Calculated properties

Compound & Symmetry & Theory & Remark & Formation energy per atom [eV atom⁻¹] & observed \\
\hline
CsGdHgSe3 & Cmcm & r2SCAN+rVV10, corrected for spin-orbit coupling & - & -1.46 & - \\
Ba$_{4}$Ge$_{3}$S$_{9}$Cl$_{2}$ & P6$_{3}$ & r2SCAN & - & -1.61 & - \\
GdIn$_{3}$ & Pm$\bar{3}$m & PBEsol & - & -0.50 & - \\
elpasolite Cs$_{2}$NaFeCl$_{6}$ & - & rev-vdW-DF2 & - & -1.69 & - \\
PrNi$_{5}$ & P6/mmm & RPBE & - & -0.25 & formation enthalpy -161 kJ/mol (298 K, uses interpolated dissolution enthalpy for Pr, aluminium solution calorimetry) \\
C11b WSi$_{2}$ & - & r2SCAN+rVV10 & - & -0.33 & formation enthalpy -22.2 kcal/mol (298 K) \\
trigonal CsTa₃O₆(SeO₃)₂ & P3̄m1 & r2SCAN, corrected for spin-orbit coupling & - & -2.32 & - \\
GdCd4O(BO3)3 & Cm & HSE06+D3 & - & -2.12 & - \\
La$_{4}$Cu$_{6}$MnS$_{10}$ & P$\bar{1}$ & BEEF-vdW & - & -1.23 & - \\
RbBa$_{2}$P$_{5}$O$_{15}$ & Pc & vdW-DF3-opt2 & - & -2.59 & - \\
Ti$_{3}$O$_{5}$(OH)$_{2}$ & C2/m & HSE06 & - & -2.60 & - \\
tetragonal Nb$_{5}$Ge$_{3}$ & - & LAK & - & -0.54 & - \\
CdMoTeO$_{6}$ & P$\bar{4}$2$_{1}$m & BEEF-vdW & - & -1.53 & - \\
CdI2-type CoBr$_{2}$ & - & PBE0 & - & -0.99 & formation enthalpy -221 kJ/mol (298 K) \\
Zr$_{2}$Ga & I4/mcm & r2SCAN+rVV10 & - & -0.54 & formation enthalpy -160.2 kJ/mol (powder, high-temperature direct synthesis calorimetry) \\
hexagonal LaBr3 & P63/m & r2SCAN+D3 & - & -2.31 & formation enthalpy -2.3503 eV/atom (298 K) \\
H$_{4}$B$_{2}$O$_{4}$ & P2$_{1}$/c & PET-OMATPES (a learned potential that was trained on r2SCAN), at its own relaxed structure and not DFT's & - & -1.41 & H4B2O4 (phase not stated): formation enthalpy -335.6 kcal/mol, or -1.455 eV/atom (single crystal, 298 K, reaction calorimetry) \\
K2Sn2S5 & C2/c & r2SCAN & - & -0.92 & - \\
SiB$_{6}$ & Pm$\bar{3}$m & BLYP & - & 0.40 & SiB6 (phase not stated): formation enthalpy -117 kJ/mol \\
rock-salt PbTe & Fm$\bar{3}$m & OFR2 & - & -0.46 & formation enthalpy -70.6 kJ/mol (at 298 K) \\
1T-CrTe$_{2}$ & - & vdW-DF3-opt2 & - & -0.17 & - \\
In$_{2}$BP$_{3}$O$_{12}$ & P6$_{3}$/m & LAK & - & -2.37 & - \\
La3CuGeSe7 & P63 & PBEsol & - & -1.42 & - \\
orthorhombic PdSe2 & Pbca & RPBE & it relaxed far from the starting structure & -0.27 & - \\
CsTbCdSe$_{3}$ & Cmcm & revPBE+D3 & - & -1.35 & - \\
rock-salt BaO & Fm$\bar{3}$m & r2SCAN & - & -2.77 & formation enthalpy -558.2 kJ/mol (298 K) \\
hexagonal PtPb & - & AM05 & - & -0.18 & formation enthalpy -69.39 kJ/mol (high-temperature direct synthesis calorimetry) \\
CsCl-type ZrRu & - & PBEsol & - & -0.64 & formation enthalpy -137 kJ/mol, or -0.712 eV/atom (calorimetry) \\
Nd$_{10}$OSe$_{14}$ & I4$_{1}$/acd & vdW-DF-cx & - & -2.06 & - \\
delafossite CoPdO$_{2}$ & R$\bar{3}$m & revPBE+D3 & - & -0.74 & - \\
Rh2S3 & Pbcn & PBEsol & - & -0.59 & formation enthalpy -262.47 kJ/mol (298 K) \\
Bi$_{4}$Ge$_{3}$O$_{12}$ & I$\bar{4}$3d & rev-vdW-DF2 & - & -1.58 & - \\